Calculated properties

compound	space group	method	remark	result	expt.
BaPdHgGa	R3m	WC	without LO-TO splitting	highest Γ-point phonon frequency 180 cm^-1	-
D03 triiron silicide	-	r2SCAN	-	near-Fermi-level density of states (DOS, window half-width ≈ 0.2 eV) 0.719 states/eV per atom; ⟨v_F⟩ 4.089 10⁵ m/s; spin polarization near E_F -43.01 %; maximum local spin moment 2.659 μB	ordered moment = 1.35 μB (DO3 ordered, for Fe, polarized neutron diffraction)